Calculated properties

Na6BiH2Br (space group #123)
functional: HSE06 hybrid DFT
computed band gap: 0.80 eV

TlBiP2S6 (space group #4)
functional: HSE06 hybrid DFT
computed band gap: 2.47 eV
experimental value: optical gap = 1.81 eV (at 298 K, by diffuse reflectance)

Mn2Ga2S5 (space group #164)
functional: r2SCAN meta-GGA
computed band gap: 0.77 eV
experimental value: band gap = 1.58 eV (powder, diffuse reflectance)

RbCaAs (space group #129)
functional: DD-r2SCANH with spin-orbit coupling
computed band gap: 2.75 eV

Cs3SbBr6 (space group #148)
functional: DD-RSH-CAM with spin-orbit coupling
computed band gap: 4.84 eV

RbScO2 (space group #166)
functional: r2SCAN+U
computed band gap: 1.53 eV

Hg3CdO4 (space group #12)
functional: HSE06 hybrid DFT
computed band gap: 2.41 eV

Fe3Rh7 (space group #65)
functional: r2SCAN meta-GGA
computed band gap: 0.00 eV

KB2F7 (space group #14)
functional: GW (G0W0 from r2SCAN)
computed band gap: 13.91 eV

Ca4MnO5 (space group #166)
functional: HSE06 hybrid DFT
computed band gap: 4.31 eV

AuCl3 (space group #14)
functional: r2SCAN+rVV10
computed band gap: 1.40 eV

Fe(OH)2Cl·H2O (space group #1)
functional: r2SCAN+rVV10
computed band gap: 1.45 eV

(C2H3N)(CNI) (space group #160)
functional: HSE06 hybrid DFT
computed band gap: 6.06 eV

Lu2MgGeO6 (space group #14)
functional: DFT (PBE)
computed band gap: 4.33 eV

TeS2 (space group P-3m1)
functional: HSE06 hybrid DFT
computed band gap: 0.66 eV

OsTe2 (space group Pnnm)
functional: HSE06 hybrid DFT
computed band gap: 1.13 eV

BaAlSiH (space group #156)
functional: r2SCANh
computed band gap: 1.35 eV

ScW8N (space group #129)
functional: r2SCAN meta-GGA
computed band gap: 0.00 eV

Lu2Th3C (space group #166)
functional: r2SCAN meta-GGA
computed band gap: 0.00 eV

Cu6ZrWS8 (space group #216)
functional: HSE06 hybrid DFT
computed band gap: 2.18 eV

NaAlS2 (space group #33)
functional: r2SCANh
computed band gap: 4.91 eV

PbSO3 (space group #11)
functional: r2SCANh
computed band gap: 4.43 eV

Hf(AsO4)Cl (space group #129)
functional: HSE06 hybrid DFT
computed band gap: 6.13 eV

Sn5S2I6 (space group #12)
functional: HSEsol
computed band gap: 1.76 eV